Computed values

Q: What does r2SCAN+rVV10 give for interstitial Cl in Ge2AsTe6 [C2/c] (remark: with one Te atom pushed out of its site, with the framework broken)?
A: The Cl binding energy (one added atom) is 1.01 eV.

Q: What does r2SCAN meta-GGA give for SrIr$_2$B$_2$ [Fddd]?
A: The volume per atom is 15 Å³ per atom.
Measurements on SrIr2B2 (Fddd) find a volume of 15.19 Å³/atom (diffraction).

Q: What does r2SCAN meta-GGA give for Y2Fe2Co15 [R-3m]?
A: The calculated E$_g$ is 0.0 eV.

Q: What does the study of doping limits (r2SCAN, against HSE06's band edges) give for zinc-blende ZnSe [F-43m]?
A: The n-type doping limit below the CBM is -0.147 eV and the p-type Fermi level limit above E$_v$ is -0.47 eV.

Task: estimate the r2SCAN+rVV10 result for ScAl(BO$_3$)$_2$ [R-3].
Answer: energy of the next band above the CBM at the same k-point, relative to the CBM 0.26 eV, smallest energy separation to the next band among states near the valence band maximum 0.00 eV, lowest hole effective mass in any crystal direction 1.84 mₑ, maximum eigenvalue of the hole effective-mass tensor 2.62 mₑ, splitting between the spin-up and spin-down valence band maxima 0.00 eV and energy separation between the highest and second-highest valence bands at the VBM k-point 0.00 eV

Q: What does r2SCAN with spin-orbit coupling, by independent particles and with the shift to HSE06's gap give for Sr$_4$BiAsO [I4mm] (gap: HSE06, wavelength: 589, thickness: 500)?
A: The polarization anisotropy of the absorption onset with spin-orbit coupling is 0.63 eV, the α$_{SOC}$(589 nm) is 8.49 per μm, the upper limit of solar power conversion efficiency (PCE) for a 500 nm film with SOC included is 29.0 % and the ε$_∞$ (IPA+SOC) is 7.47.

Q: What does r2SCAN meta-GGA give for Sr7Ti6Ir2MoO24 [P1] (remark: the magnetic order is undecided)?
A: The maximum local moment m$_{max}$ is 1.05 μB, the J$_s$ is 0.05 T and the min(E$_{non}$-FM) − E$_{FM}$ is 0.0 meV per magnetic atom.

Task: estimate the r2SCAN+rVV10 result for SrPt4Bi12 [Im-3].
Answer: shear modulus G 18 GPa and Young's modulus E 51 GPa

Task: estimate the r2SCAN+rVV10 result for the (110) surface of MgB12 [Fm-3m].
Answer: surface formation energy 2.4 J/m^2

Task: estimate the r2SCAN meta-GGA result for the (112) surface of LaCuGa3 [I4mm].
Answer: surface formation energy 1.1 J/m^2

Q: What does r2SCAN+U ΔSCF, scaled to measurement give for Rb$_2$CaH$_4$ [I4/mmm]?
A: The estimated position of the lowest-energy 4f–5d absorption of trivalent cerium is 2.19 eV.

Task: estimate the r2SCAN meta-GGA result for the Nb$_3$B$_3$C (101) surface [Cmcm].
Answer: electron work function 4.1 eV